| compound | symmetry | system | method | result | observed |
|---|---|---|---|---|---|
| GeSi₉ | R3m | - | PBEsol | unit-cell edge length a 3.859 Å; c 47.22 Å | - |
| As₂Te₃ | - | point defect Si_As (6-fold site) in a sheet, 1 out of 12 | PBEsol | unit-cell edge length a 3.956 Å; lattice constant b 9.899 Å; z_max − z_min of the atomic positions 6.042 Å; average of the 6 shortest interatomic distances from the doping site 2.747 Å; relative change in area per atom -1.634 % | - |
| In₅AlAs₆ | Cm | point defect Sn_As (site 3 of 6), with 16.7% tin | PBE | unit-cell edge length a 22.89 Å; lattice constant b 4.347 Å; c 7.591 Å; average of the 4 shortest interatomic distances from the doping site 2.786 Å; relative change in volume per atom 4.450 % | - |
| Si₃GeO₈ | P1 | - | PBE | unit-cell edge length a 5.007 Å; lattice constant b 7.146 Å; c 7.250 Å | - |
| CrB-type NiB | - | - | PBEsol | unit-cell edge length a 2.894 Å; lattice constant b 7.306 Å; c 2.967 Å; calculated density 7.357 g/cc; nearest-neighbor distance averaged over all atoms 1.934 Å; separation of the closest pair of atoms 1.787 Å | a = 2.925, b = 7.396, c = 2.966 Å (diffraction, on the paper's own axes), density = 7.195 g/cm³ (X-ray) |
| TaWS₄ | P3̄m1 | point defect Sc_Ta, 1 out of 6 | PBE+D3(BJ) | unit-cell edge length a 3.246 Å; c 24.05 Å; average of the 6 shortest interatomic distances from the doping site 2.516 Å; relative change in volume per atom 0.914 % | - |
| NbMo3S8 | Pmm2 | - | r²SCAN+D3(BJ) | unit-cell edge length a 3.214 Å; lattice constant b 12.16 Å; c 5.569 Å | - |
| CaInAl₂As | P3m1 | - | PBE | unit-cell edge length a 4.379 Å; c 7.397 Å; calculated density 3.837 g/cc; nearest-neighbor distance averaged over all atoms 2.774 Å; separation of the closest pair of atoms 2.685 Å | - |
| TaSiC₂ | P6₃mc | point defect Sb_Ta, with 12.5% antimony | PBEsol | unit-cell edge length a 3.212 Å; c 11.02 Å; average of the 4 shortest interatomic distances from the doping site 2.130 Å; relative change in volume per atom 0.902 % | - |
| ScTaO4 | P-1 | - | r2SCAN | unit-cell edge length a 5.001 Å; lattice constant b 5.123 Å; c 5.219 Å; calculated density 7.306 g/cc; nearest-neighbor distance averaged over all atoms 1.982 Å; separation of the closest pair of atoms 1.890 Å | - |
| Na₂PS₃ | C2/m | - | PBEsol | unit-cell edge length a 6.733 Å; lattice constant b 11.12 Å; c 7.516 Å; calculated density 2.131 g/cc; nearest-neighbor distance averaged over all atoms 2.304 Å; lattice angle β of the conventional cell 106.5 ° | a = 6.736, b = 11.2, c = 7.531 Å (293 K, powder X-ray diffraction, on the paper's own axes) |
| PbSrNb₂O₆ | Cmmm | point defect P_O (2-fold site), 1 out of 18 | r2SCAN | unit-cell edge length a 5.696 Å; lattice constant b 5.687 Å; c 8.512 Å; average of the 2 shortest interatomic distances from the doping site 2.330 Å; relative change in volume per atom 3.901 % | - |
| InGa₃S₄ | P3m1 | point defect As_S (site 1 of 4), 1 out of 16 | PBE+D3(BJ) | unit-cell edge length a 3.646 Å; c 15.73 Å; average of the 3 shortest interatomic distances from the doping site 2.645 Å; relative change in volume per atom 0.691 % | - |
| ceria (CeO₂) | Fm3̄m | - | PBEsol | unit-cell edge length a 5.398 Å; calculated density 7.269 g/cc; nearest-neighbor distance averaged over all atoms 2.337 Å; average distance from Ce to its 8 nearest neighbors 2.337 Å | a = 5.41 Å (fluorite, X-ray diffraction), density = 7.13 g/cm³ (fluorite) |
| KEuAu2Al2 | Cm | Li substituting for Au (7-fold site), 25% Li | PBE | unit-cell edge length a 11.30 Å; lattice constant b 4.774 Å; c 7.725 Å; average of the 2 shortest interatomic distances from the doping site 2.740 Å; relative change in volume per atom 2.231 % | - |
| spinel Y₂ZnS₄ | - | - | r2SCAN | unit-cell edge length a 10.97 Å | - |
| Ta₃NbAs₃P | C2 | point defect W_Nb, 1 out of 4 | PBE | unit-cell edge length a 4.855 Å; lattice constant b 11.63 Å; c 4.852 Å; average of the 6 shortest interatomic distances from the doping site 2.589 Å; relative change in volume per atom -0.527 % | - |
| TiWO5 | Pmc21 | - | PBEsol | unit-cell edge length a 3.449 Å; lattice constant b 5.442 Å; c 11.94 Å | - |
| low cristobalite (SiO₂) | - | point defect Sb_Si, with 25% antimony | PBE | unit-cell edge length a 5.105 Å; c 7.761 Å; average of the 4 shortest interatomic distances from the doping site 2.007 Å; relative change in volume per atom 9.303 % | - |
| ZrTi₃Si₈ | Cm | point defect Hf_Ti (site 2 of 2), 1 out of 6 | PBEsol | unit-cell edge length a 7.171 Å; lattice constant b 7.199 Å; c 7.144 Å; average of the 10 shortest interatomic distances from the doping site 2.718 Å; relative change in volume per atom 1.824 % | - |
| BaZrO3 | R-3m | under -2% of biaxial strain in the (111) plane | PBE | unit-cell edge length a 5.860 Å; c 7.435 Å | - |
| NiAgAl2 | R-3m | - | PBEsol | unit-cell edge length a 2.806 Å; c 24.92 Å; calculated density 6.466 g/cc; nearest-neighbor distance averaged over all atoms 2.547 Å; separation of the closest pair of atoms 2.461 Å | - |
| ZrNbCN | R3m | - | r2SCAN | unit-cell edge length a 3.208 Å; c 15.81 Å | - |
| BiInSTe₂ | Cm | - | PBE+D3(BJ) | unit-cell edge length a 7.189 Å; lattice constant b 4.210 Å; c 9.949 Å; calculated density 6.971 g/cc; nearest-neighbor distance averaged over all atoms 2.878 Å; average distance from In to its 6 nearest neighbors 2.882 Å | - |